When Al(N3)Cl2 (C2/m, #12) is calculated with r²SCAN+rVV10, the mass density is 2.21 g/cm^3, the energy above the convex hull of competing phases is 280 meV/atom and the cohesive energy of the solid is 4.21 eV atom⁻¹.
We ran r2SCAN meta-GGA on ScCdAsSe (P3m1) and found that its electron effective mass is 0.77 mₑ.
When lithium aluminum chloride (Pmn21, #31) is calculated with r²SCAN+rVV10, the mass density is 1.99 g/cm^3, the energy above the convex hull of competing phases is -7 meV/atom and the cohesive energy of the solid is 3.72 eV atom⁻¹.
When scandium monocarbide (Cmcm, #63) is calculated with r2SCAN meta-GGA, the net magnetic moment μ is 0.00 μB per atom.
We ran r2SCAN meta-GGA on Pt5GaAs (P4/mmm, #123) and found that its mean atomic volume is 15.7 Å³/atom.
When orthorhombic zinc germanium dinitride is calculated with r2SCAN meta-GGA, the net magnetic moment μ is 0.00 μB per atom.
When Rb2O2H(OH)·H2O (Pm, #6) is calculated with the Bethe-Salpeter equation (on r²SCAN's bands), the Eb^BSE (lowest singlet exciton) is 3.540 eV, the first bright exciton energy above S1 is 3009 meV, the total oscillator strength density of the lowest-lying bright exciton is 0.16 per nm³, the oscillator strength of the first bright exciton along its strongest polarization direction is 0.5 per nm³ and the singlet-triplet splitting of the lowest excitons is 1185.8 meV.
When Cs2Ge2Se5 (C2/c) is calculated with r²SCAN+rVV10, the mean atomic volume is 34.7 Å³/atom.
We ran r2SCAN meta-GGA on ZrAuGa (P-6m2) and found that its mean atomic volume is 18.5 Å³/atom.
When Bi2IBr (C2/m, #12) (temperature: 600, bands: hse06, doping: 20) is calculated with Boltzmann transport at a constant relaxation time (r²SCAN's bands fitted to HSE06's, with spin-orbit coupling), the p-type Seebeck coefficient S (CRTA, p = 10²⁰ cm⁻³, T = 600 K) is 121 uV/K, the transport effective mass of holes for p = 10²⁰ cm⁻³ at 600 K is 0.36 mₑ, the Nv*K* for holes (p = 10²⁰ cm⁻³, T = 600 K) is 2.0, the power factor S²σ at optimal hole doping at 600 K for a relaxation time of 10 fs is 12.1 μW/(cm K²), the doping-optimized p-type power factor along the most favorable axis at 600 K for a 10 fs scattering time is 36.6 μW/(cm K²) and the p-type PF_best/PF_worst at 600 K and the optimal doping for the best axis is 264.2.
When NaHoS2 (R-3m, #166) is calculated with r²SCAN+rVV10, the E_f is -2.17 eV atom⁻¹.
When PbBiScS4 (Pnma) (temperature: 300) is calculated with Boltzmann equation in PET-OMAD, on a structure that the potential relaxed and DFT didn't, the relative coherence contribution to the lattice thermal conductivity at room temperature (BTE, machine-learned potential) is 29 %, the MLIP-BTE ratio of four-phonon to total scattering for heat-conducting modes at room temperature is 12 % and the phonon mean free path at 50% cumulative lattice thermal conductivity at room temperature (BTE, machine-learning potential) is 6.7 nm.
We ran DFT (PBEsol) on PtHg2 (P4/mmm) and found that its resistivity anisotropy ρ_max/ρ_min is 1.80, its ρph(300 K) along the most conductive axis is 6.98 μΩ-cm, its resistivity of a square wire of width 8 nm at room temperature is 20.0 μΩ-cm, its Drude transport lifetime τtr at room temperature is 14.5 fs, its ħω_p (PBEsol) is 6.41 eV and its phonon contribution to the electrical resistivity at 77 K (Ziman formula) is 1.88 μΩ-cm.
When Hg2Cd (P6222, #180) is calculated with r2SCAN meta-GGA, the theoretical bandgap energy is 0.00 eV.
When RbNaMo3O10 (Pnma, #62) is calculated with r2SCAN meta-GGA (remark: without LO-TO splitting), the highest-frequency Γ mode without LO–TO splitting is 995 cm⁻¹.
When tellurium(IV) oxide (P3221, #154) is calculated with r2SCAN meta-GGA, the optical dielectric constant is 4.59, the minimum optical phonon frequency at q = 0 is 114 cm⁻¹ and the highest optical phonon frequency for q → 0 including the nonanalytic term is 779 cm⁻¹. Experimentally, TeO2 (alpha, tetragonal paratellurite, P41212) has an electronic permittivity of 5.38 (single crystal, along c, 300 K, FT-IR reflectance).
When Ba2Ta2O7 (Cmcm) is calculated with r2SCAN meta-GGA, the optical dielectric constant is 4.35.
When K2PdSe2 (Immm, #71) is calculated with r2SCAN meta-GGA, the theoretical bandgap energy is 1.04 eV.
We ran anisotropic Eliashberg theory in PBEsol on Sc2ReTc3 (P63/mmc, #194) and found that its superconducting critical temperature Tc (anisotropic Migdal–Eliashberg) is 13.6 K.
When LiYCl4 (P4/nbm, #125) is calculated with the Bethe-Salpeter equation (on r²SCAN's bands), the Eb^BSE (lowest singlet exciton) is 1.071 eV, the first bright exciton energy above S1 is 94 meV, the total oscillator strength density of the lowest-lying bright exciton is 0.70 per nm³ and the E(S1) − E(T1) is 31.9 meV.
We ran HSE06 hybrid DFT on NdTiNbO6 (P21/c, #14) (remark: 4f levels left out) and found that its theoretical smallest valence-to-conduction band separation at the same k-point is 4.56 eV.
We ran r²SCAN+rVV10 on Li2IBr (Pna21, #33) and found that its net magnetic moment μ is 0.00 μB per atom.
We ran Boltzmann equation in PET-MAD, on a structure that the potential relaxed and DFT didn't on SrBi2O6 (P-31m, #162) (temperature: 300) and found that its average κL at room temperature (MLIP, BTE) is 6.00 W/(m·K), its largest principal value of the lattice thermal conductivity tensor at room temperature (machine learning interatomic potential, phonon BTE) is 7.16 W/(m·K), its lowest principal lattice thermal conductivity (LTC) at room temperature from a phonon BTE calculation with a machine learning potential (MLP) is 3.68 W/(m·K), its lattice thermal conductivity anisotropy ratio κ_max/κ_min at room temperature (BTE, machine-learned potential) is 1.95, its average isotopically pure lattice thermal conductivity at room temperature (BTE, machine-learning potential) is 6.01 W/(m·K) and its mean relative phonon linewidth at room temperature (BTE, machine-learning potential) is 1.2 %.
We ran r2SCAN meta-GGA on Sc2CoSi (Fm-3m) and found that its E_f is -0.54 eV atom⁻¹.
We ran r2SCAN meta-GGA on LiPdH (I4122, #98) and found that its net magnetic moment μ is 0.00 μB per atom.
We ran DFT (PBEsol) on Y4PtTe3 (Pm-3m, #221) and found that its E_f is -1.21 eV atom⁻¹.
We ran r2SCAN meta-GGA on NaMgBN2 (P4/nmm, #129) and found that its E_f is -0.81 eV atom⁻¹.
We ran vdW-DF-cx on Li2GeTeO6 (R3, #146) and found that its E_f is -1.69 eV atom⁻¹.
When NaMnAs (P4/nmm, #129) is calculated with r²SCAN+rVV10, the mass density is 4.20 g/cm^3 and the cohesive energy of the solid is 3.22 eV atom⁻¹. When NaMnAs (P4/nmm) is measured, the density is 4.09 g/cm³ (Cu2Sb type, measured density).
When CsLiPb2Te3 (R3m, #160) is calculated with r²SCAN+rVV10, the mass density is 6.27 g/cm^3, the energy above the convex hull of competing phases is 21 meV/atom and the cohesive energy of the solid is 3.11 eV atom⁻¹.
When SrZn2O3 (Immm, #71) is calculated with r2SCAN meta-GGA, the hole effective mass in the heaviest direction is 7.15 mₑ, the energy separation between the highest and second-highest valence bands at the VBM k-point is 0.87 eV, the closest approach in energy of the next band to the lowest conduction band in the vicinity of the CBM is 2.90 eV and the smallest separation ΔE_min to the next band for near-edge hole states is 0.64 eV.
When CsZnAlF6 (Imma, #74) is calculated with r²SCAN, of the electrons alone, at long wavelengths, the refractive index (RI) is 1.470 and the n_max − n_min is 0.004.